According to RPBE, the hafnium molybdenum nitride Hf$_2$Mo$_3$N$_5$ (R$\bar{3}$m) has a density of states within about 0.2 eV of the Fermi level of 0.551 states/eV per atom.

At the MACE-MPA-0 (machine-learned potential) level, Cs$_2$ZnSeSO$_6$ (R$\bar{3}$m) (ordered R$\bar{3}$m structure with 100% unlike-atom pairs) shows a formation energy of -1.53 eV per atom.

According to PBE+D3(BJ), 3R-NbSe$_2$ (R3m) ((0001) in-plane biaxial strain of -3%) has a strain normal to the (0001) plane of 1.056 %.

According to r2SCAN meta-GGA, GaScSi$_2$O$_7$ (C2) has a formation energy of -2.99 eV per atom.

At the GW (G0W0 from PBE) level, the indium yttrium aluminum nitride InYAl$_2$N$_4$ (P3m1) shows a calculated smallest direct gap of 2.300 eV.

According to GGA-PBEsol, Al3As2Sb (P3m1) has a volume of 24.9 Å³ per atom.

At the optB88-vdW level, SnC (P3m1) shows a volume of 17.6 Å³ per atom.

According to HSE06 hybrid DFT, the potassium aluminum hafnium oxide KAlHf$_2$O$_6$ (P4/mmm) has a calculated band gap of 1.28 eV.

According to GGA-PBE, Pb$_3$Zn$_3$S$_2$Se$_4$ (P4mm) (remark: doubtful) has a density of states within about 0.4 eV of the Fermi level of 0.128 states/eV per atom.

According to PBE+D4, CdZnO2 (P3m1) (remark: without LO-TO splitting) has a highest zone-center phonon of 528 cm⁻¹.

According to rev-vdW-DF2, h-BN (P63/mmc) (-3% biaxial strain in the (0001) plane, other dimensions held) has an energy relative to the unstrained cell of 58.98 meV/atom and a mean in-plane stress, positive in tension of -37.34 GPa.

According to GGA-PBEsol, InBP$_2$ (P3m1) (remark: doubtful) has a formation energy of 0.15 eV per atom.

According to GGA-PBE, the yttrium cobalt bromide Y$_6$CoBr$_{10}$ (P$\bar{1}$) ([100] axis strained uniaxially by -1%) (remark: doubtful: the cells may differ in a second way, such as a distortion that only some of them made, so their differences needn't come from the stated change) has a largest spin moment on one atom of 0.091 μB.

At the optB88-vdW level, SnGe$_2$Si$_3$N$_8$ (Pm) (remark: doubtful: it includes the strain energy of another functional's geometry) shows a formation energy of -0.59 eV per atom.

According to DFT-LDA, ordered GeS$_{0.25}$Se$_{0.75}$ (Pm) ([001] axis strained uniaxially by +1%) has an energy relative to the unstrained cell of 0.438 meV/atom and a uniaxial stress, positive in tension of 0.654 GPa.

According to GGA-PBE, Sr$_2$PtO$_2$S$_2$ (Imm2) has a longest distance from O to its first shell of neighbours of 2.105 Å.

According to PBEsol+D3, PbSiAs$_2$ (R3m) (remark: doubtful: it includes the strain energy of another functional's geometry) has a formation energy of 0.15 eV per atom.

At the r²SCAN+rVV10 level, ordered CdSe$_{0.5}$Te$_{0.5}$ (R3m) ((0001) in-plane biaxial strain of -2%) shows a lowest optical phonon at the zone centre (negative if imaginary) of 26.58 cm⁻¹.

At the optB88-vdW level, HfNBr (Pmmn) shows a volume of 21.1 Å³ per atom. Experiment gives it a volume of 21.12 Å³/atom (diffraction).

According to GGA-PBEsol, ordered Hf$_{0.5}$Ti$_{0.5}$B (Pmc2$_1$) ([100] axis strained uniaxially by -1%) has a density of states within about 0.2 eV of the Fermi level of 0.506 states/eV per atom, an energy relative to the unstrained cell of 1.806 meV/atom and a uniaxial stress, positive in tension of -4.951 GPa.

According to DFT-LDA, the magnesium bismuth hafnium oxide MgBi$_2$HfO$_6$ (R3) has a volume of 12.9 Å³ per atom.

At the HSE06@PBE level, WMoSSe3 (P3m1) (+1.5% biaxial strain in the (0001) plane) shows a calculated smallest direct gap of 1.620 eV.

According to PBE+D3(BJ), ordered Cd$_{0.25}$Hg$_{0.75}$Cl$_2$ (P$\bar{4}$2m) has a formation energy of -0.76 eV per atom.

At the WC level, Cu$_2$ScN$_2$I (I$\bar{4}$m2) shows a density of states within about 0.2 eV of the Fermi level of 0.329 states/eV per atom.

According to GGA-PBEsol, CdHgSTe (R3m) has a lattice constant a of 4.375 Å, a lattice constant c of 21.50 Å, a density of 6.606 g/cm³, a mean distance to the nearest neighbour of 2.602 Å, a shortest distance from Te to its first shell of neighbours of 2.765 Å and a longest distance from Te to its first shell of neighbours of 2.815 Å.

At the GGA-PBE level, hexagonal La$_2$O$_2$S shows a hole mass (harmonic mean over directions) of 1.656 m_e.

At the GGA-PBEsol level, WTiO4 (Cmmm) (+2% biaxial strain in the (010) plane) shows a volume of 11.1 Å³ per atom.

According to LDA+U, β-H$_2$NiO$_2$ (P = 0.5 GPa) has a largest spin moment on one atom of 1.768 μB. In the lab, H2NiO2 (beta, brucite type, P-3m1) at ambient pressure shows an ordered moment of 2 μB (powder, for Ni, neutron diffraction).

At the HSE06+D3(BJ)-ATM level, HfZrTi2O8 (Pmm2) shows a calculated band gap of 3.59 eV.

At the GGA-PBE level, a sheet of Pt2SSe3 (remark: doubtful) shows an ionization energy of 5.96 eV.

According to r2SCAN meta-GGA, SnCSi2S8 (P3m1) (remark: doubtful) has a density of states within about 0.4 eV of the Fermi level of 0.593 states/eV per atom.

At the GGA-PBE level, ordered Sn$_{0.5}$Si$_{0.5}$C (P6$_3$mc) ([0001] axis strained uniaxially by -0.5%) shows a mean transverse strain of 0.070 %.